Q: What does DFT-PBE give for TaCrN2 (P-6m2) (remark: not the ground state)?
A: The volume per atom is 10 A^3/atom.

Task: estimate the DFT-PBE result for SiSn (P3m1).
Answer: volume per atom 28 A^3/atom

Q: What does PET-MAD-S 1.6 (machine-learned potential) give for Cd5 S3 Se2 (R3m, no. 160)?
A: The volume per atom is 27 A^3/atom.

Task: estimate the DFT-r2SCAN result for Co3 Fe1 Mn1 Ni3 (P-4m2, no. 115) (-1% biaxial strain in the (001) plane).
Answer: volume per atom 11 A^3/atom

Q: What does rigid-ion Morse (force field) give for Mg1 O4 Zn3 (P3m1, no. 156) (-2% uniaxial strain along [0001])?
A: The volume per atom is 12 A^3/atom.

Q: What does DFT-PBEsol give for GaAlNAs (P3m1) (-0.8% biaxial strain in the (0001) plane)?
A: The volume per atom is 16 A^3/atom.

Q: What does PET-OMat-S (machine-learned potential) give for Co1 Fe1 Mn1 Ni5 (Pmm2, no. 25) (+2.4% biaxial strain in the (001) plane)?
A: The volume per atom is 11 A^3/atom.

Task: estimate the PBE+D3(BJ) result for Pd1 S2 (Pbca, no. 61) (-1% biaxial strain in the (001) plane).
Answer: volume per atom 18 A^3/atom
As measured, unstrained Pd1 S2 (Pbca) has a volume of 18.99 Å³/atom (diffraction).

Q: What does DFT-r2SCAN give for Al1 As2 Ga3 Sb2 (Pmm2, no. 25) (+3% biaxial strain in the (100) plane)?
A: The volume per atom is 27 A^3/atom.

Q: What does PET-MAD-S 1.6 (machine-learned potential) give for Mo1 O12 W3 (P4mm, no. 99)?
A: The volume per atom is 14 A^3/atom.

Task: estimate the PET-OMat-S (machine-learned potential) result for Br4 Na2 Zn1 (Pnma, no. 62) (-0.75% biaxial strain in the (001) plane).
Answer: volume per atom 31 A^3/atom
Experimentally, unstrained Br4 Na2 Zn1 (Pnma) has a volume of 29.81 Å³/atom (diffraction).

Task: estimate the DFT (LDA) result for Br1 Cs3 I2 (P4/mmm, no. 123).
Answer: volume per atom 41 A^3/atom